Calculated properties

Calculations on wurtzite beryllium oxide (+2% uniaxial strain along [11-20]) with MACE-MPA-0 (machine-learned potential) yield a volume of 7.2 A^3/atom. As measured, unstrained BeO (P63mc) has a volume of 6.90 Å³/atom (diffraction). With LDA, we obtain for cubic lead titanate (started as Pm-3m) a min. optical phonon freq. at Γ (imag. as negative) of -139.4 cm^-1 and a one-third of the trace of the high-frequency dielectric tensor of 8.579. Experiment gives PbTiO3 (P4mm) an electronic permittivity of 7 (300 K). Calculations on strontium zirconate (Cm) with PBE yield a calculated Eg (direct) of 3.684 eV. With PBE, we obtain for Cu₂Al₃ (P3̄m1) (+1.6% biaxial strain in the (0001) plane) a calculated bandgap of 0.00 eV. Calculations on T′-phase praseodymium cuprate with r2SCAN yield a near-Fermi-level density of states (DOS, window half-width ≈ 0.2 eV) of 0.468 states/eV per atom, a spin polarisation of the electronic states near the Fermi level of 82.28 % and a largest local magnetic moment (spin contribution) of 1.713 μ_B. Measurements on it find an ordered moment of 0.4 μB (for Cu, neutron scattering). With PET-OMat-S (machine-learned potential), we obtain for Sn₃Ge₂SiN₈ (Pm) a volume of 14.5 A^3/atom. Calculations on BaCuRuAs2 (I-4m2) with r2SCAN yield a volume of 21.4 A^3/atom. Calculations on zircon-type ZrSiO₄ (-4.5% uniaxial strain along [110], other dimensions held) with PBE yield a strain energy of 21.03 meV atom⁻¹ and a σ_uniaxial (tensile > 0) of -13.39 GPa.